Calculated properties

HfZr5C3N3 (space group Cm), -1.2% biaxial strain in the (001) plane | r²SCAN | lattice constant a: 12.25 Å | lattice constant b: 3.189 Å | lattice constant c: 7.929 Å | density: 8.025 g/cm³ | mean distance to the nearest neighbour: 2.276 Å | shortest distance from C to its first shell of neighbours: 2.265 Å
Cs2KTiF6 (space group Fm-3m) | r²SCAN | lattice constant a: 9.094 Å | density: 4.122 g/cm³ | mean distance to the nearest neighbour: 2.290 Å [measured: a = 9.12 Å (cubic elpasolite)]
hexagonal Ta2VFe3 (space group No. 194) | r²SCAN (remark: doubtful) | lattice constant a: 4.897 Å | lattice constant c: 7.960 Å | density: 11.66 g/cm³ | mean distance to the nearest neighbour: 2.552 Å
Y2Si2O7 (space group P21/m) | r²SCAN | lattice constant a: 5.042 Å | lattice constant b: 8.073 Å | lattice constant c: 7.343 Å | density: 4.063 g/cm³ | mean distance to the nearest neighbour: 1.726 Å | β of the conventional cell: 108.9 ° [measured: a = 5.036, b = 8.065, c = 7.327 Å (single crystal, single-crystal X-ray diffraction, on the paper's own axes); Y2Si2O7 (phase not stated): density 4.06 g/cm³]
tetragonal Ce2MnRuSi2 (space group No. 115) | GGA-PBEsol | lattice constant a: 4.142 Å | lattice constant c: 6.523 Å | density: 7.307 g/cm³ | mean distance to the nearest neighbour: 2.572 Å
monoclinic NbW4Mo2 (space group No. 8), (001)-plane biaxial strain: -1.5% | r²SCAN | lattice constant a: 18.04 Å | lattice constant b: 4.432 Å | lattice constant c: 2.794 Å | density: 15.25 g/cm³ | mean distance to the nearest neighbour: 2.704 Å | shortest distance from W to its first shell of neighbours: 2.689 Å
NaSnF2Cl (space group P21/m) | HSE | lattice constant a: 6.301 Å | lattice constant b: 3.956 Å | lattice constant c: 8.050 Å | density: 3.625 g/cm³ | mean distance to the nearest neighbour: 2.316 Å | β of the conventional cell: 100.8 °
FePdNi (space group C2/m) | r²SCAN | lattice constant a: 8.518 Å | lattice constant b: 3.532 Å | lattice constant c: 5.345 Å | density: 9.675 g/cm³ | mean distance to the nearest neighbour: 2.506 Å | β of the conventional cell: 109.4 °
tetragonal Co2ZrSi2 (space group No. 139) | r²SCAN | lattice constant a: 3.719 Å | lattice constant c: 9.600 Å | density: 6.634 g/cm³ | mean distance to the nearest neighbour: 2.357 Å | shortest distance from Co to its first shell of neighbours: 2.225 Å | longest distance from Co to its first shell of neighbours: 2.225 Å
monoclinic C10H12N2 (space group No. 9), at 1 GPa | r2SCAN+D3(BJ) | lattice constant a: 4.790 Å | lattice constant b: 16.52 Å | lattice constant c: 9.864 Å | density: 1.372 g/cm³ | mean distance to the nearest neighbour: 1.126 Å | shortest distance from H to its first shell of neighbours: 1.037 Å [measured: C10H12N2 (Cc): a = 5.113, b = 16.402, c = 10.171 Å (single crystal, 100 K, single-crystal X-ray diffraction, on the paper's own axes)]
LaAuSbBi (space group Pmm2), -1% uniaxial strain along [001] | r²SCAN | lattice constant a: 4.575 Å | lattice constant b: 4.577 Å | lattice constant c: 10.42 Å | density: 10.15 g/cm³ | mean distance to the nearest neighbour: 3.079 Å | shortest distance from Bi to its first shell of neighbours: 2.973 Å
orthorhombic AuCuZn2 (space group No. 59), (001)-plane biaxial strain: -1.6% | r²SCAN | lattice constant a: 4.336 Å | lattice constant b: 5.486 Å | lattice constant c: 4.715 Å | density: 11.59 g/cm³ | mean distance to the nearest neighbour: 2.647 Å | shortest distance from Zn to its first shell of neighbours: 2.636 Å
orthorhombic UCo2Ni2Sn (space group No. 44), (100)-plane biaxial strain: +3.6% | GGA-PBEsol | lattice constant a: 4.632 Å | lattice constant b: 5.128 Å | lattice constant c: 7.146 Å | density: 11.58 g/cm³ | mean distance to the nearest neighbour: 2.513 Å | shortest distance from Sn to its first shell of neighbours: 2.783 Å
trigonal Ba3Sc2ZrO9 (space group No. 164) | r²SCAN | lattice constant a: 5.929 Å | lattice constant c: 7.275 Å | density: 5.527 g/cm³ | mean distance to the nearest neighbour: 2.263 Å
tetragonal La2CuAu3Sn4 (space group No. 115), (110)-plane biaxial strain: +0.8% | r²SCAN | lattice constant a: 4.593 Å | lattice constant c: 11.40 Å | density: 9.719 g/cm³ | mean distance to the nearest neighbour: 2.855 Å | shortest distance from Sn to its first shell of neighbours: 2.660 Å | longest distance from Sn to its first shell of neighbours: 2.815 Å
W2MoSe2Te4 (space group P3m1) | rVV10 | lattice constant a: 3.508 Å | lattice constant c: 21.43 Å | density: 8.229 g/cm³ | mean distance to the nearest neighbour: 2.704 Å
α-PbO2-type SnO2 (space group Pbcn) | HSE | lattice constant a: 4.726 Å | lattice constant b: 5.742 Å | lattice constant c: 5.232 Å | density: 7.051 g/cm³ | mean distance to the nearest neighbour: 2.032 Å | shortest distance from Sn to another atom: 2.032 Å [measured: a = 4.714, b = 5.727, c = 5.214 Å (powder, X-ray diffraction, on the paper's own axes); SnO2 (tetragonal, P42/mnm): density 6950 kg/m³ (293 K)]
orthorhombic Ti6CrSb2 (space group No. 38), at 3 GPa | GGA-PBEsol | lattice constant a: 3.343 Å | lattice constant b: 12.52 Å | lattice constant c: 7.212 Å | density: 6.413 g/cm³ | mean distance to the nearest neighbour: 2.619 Å | shortest distance from Cr to its first shell of neighbours: 2.413 Å
ZrAl3-type Pd3In (space group I4/mmm), -1% biaxial strain in the (001) plane | r²SCAN | lattice constant a: 4.048 Å | lattice constant c: 15.59 Å | density: 11.28 g/cm³ | mean distance to the nearest neighbour: 2.802 Å | shortest distance from Pd to its first shell of neighbours: 2.796 Å | longest distance from Pd to its first shell of neighbours: 2.863 Å
rhombohedral Sc4Pd2AgIn (space group No. 166) | r²SCAN | lattice constant a: 4.793 Å | lattice constant c: 23.56 Å | density: 6.538 g/cm³ | mean distance to the nearest neighbour: 2.888 Å | shortest distance from Sc to its first shell of neighbours: 2.852 Å | longest distance from Sc to its first shell of neighbours: 3.379 Å
orthorhombic Si2GeO6 (space group No. 21) | r²SCAN | lattice constant a: 5.119 Å | lattice constant b: 9.024 Å | lattice constant c: 5.658 Å | density: 2.856 g/cm³ | mean distance to the nearest neighbour: 1.623 Å
V3Se (space group I-42m) | r²SCAN | lattice constant a: 9.596 Å | lattice constant c: 4.737 Å | density: 7.060 g/cm³ | mean distance to the nearest neighbour: 2.432 Å | shortest distance from Se to its first shell of neighbours: 2.452 Å | longest distance from Se to its first shell of neighbours: 2.485 Å
triclinic FeTeCl7 (space group No. 1) | r2SCAN+D3(BJ) | lattice constant a: 6.442 Å | lattice constant b: 8.279 Å | lattice constant c: 9.807 Å | density: 2.836 g/cm³ | mean distance to the nearest neighbour: 2.246 Å | shortest distance from Cl to its first shell of neighbours: 2.138 Å [measured: a = 6.539, b = 8.388, c = 9.966 Å (X-ray diffraction, on the paper's own axes)]
orthorhombic CBr2Se4 (space group No. 33), at 0.5 GPa | r2SCAN+D3(BJ) | lattice constant a: 20.70 Å | lattice constant b: 4.080 Å | lattice constant c: 8.626 Å | density: 4.446 g/cm³ | mean distance to the nearest neighbour: 2.125 Å | shortest distance from C to its first shell of neighbours: 1.835 Å [measured: CBr2Se4 (Pna21): a = 21.169, b = 4.176, c = 8.496 Å (diffraction, on the paper's own axes)]
monoclinic Pd4Au2Ag3 (space group No. 12) | r²SCAN | lattice constant a: 8.801 Å | lattice constant b: 4.084 Å | lattice constant c: 8.454 Å | density: 13.02 g/cm³ | mean distance to the nearest neighbour: 2.805 Å | β of the conventional cell: 106.3 °
wolframite-type MgWO4 (space group P2/c), -0.5% uniaxial strain along [010] | HSE | lattice constant a: 4.698 Å | lattice constant b: 5.655 Å | lattice constant c: 4.933 Å | density: 6.897 g/cm³ | mean distance to the nearest neighbour: 1.872 Å | shortest distance from W to its first shell of neighbours: 1.789 Å [measured: MgWO4 (P2/c): a = 4.689, b = 5.675, c = 4.929 Å (on the paper's own axes); unstrained MgWO4 (P2/c): density 6841 kg/m³]
W2MoSe6 (space group P-6m2), -1.5% biaxial strain in the (0001) plane | HSE06+D3 | lattice constant a: 3.216 Å | lattice constant c: 20.37 Å | density: 8.531 g/cm³ | mean distance to the nearest neighbour: 2.503 Å | shortest distance from W to its first shell of neighbours: 2.505 Å | longest distance from W to its first shell of neighbours: 2.506 Å
monoclinic Na2US3 (space group No. 12) | GGA-PBEsol | lattice constant a: 6.854 Å | lattice constant b: 11.86 Å | lattice constant c: 6.947 Å | density: 4.736 g/cm³ | mean distance to the nearest neighbour: 2.724 Å | β of the conventional cell: 109.3 °
cubic Sr2FeTaO6 (space group No. 225) | r²SCAN | lattice constant a: 7.962 Å | density: 6.686 g/cm³ | mean distance to the nearest neighbour: 2.148 Å
Sc2SbSe (space group R-3m), -1.2% biaxial strain in the (11-20) plane | r²SCAN | lattice constant a: 3.975 Å | lattice constant c: 19.53 Å | density: 5.364 g/cm³ | mean distance to the nearest neighbour: 2.776 Å | shortest distance from Se to its first shell of neighbours: 2.748 Å | longest distance from Se to its first shell of neighbours: 2.784 Å
Fe3B2 (space group P4/mbm) | GGA-PBEsol | lattice constant a: 5.435 Å | density: 7.502 g/cm³ | mean distance to the nearest neighbour: 2.030 Å | shortest distance from Fe to its first shell of neighbours: 2.139 Å | longest distance from Fe to its first shell of neighbours: 2.164 Å
rhombohedral PbHg2ZnTe4 (space group No. 160) | r²SCAN | lattice constant a: 4.301 Å | lattice constant c: 42.78 Å | density: 8.605 g/cm³ | mean distance to the nearest neighbour: 3.004 Å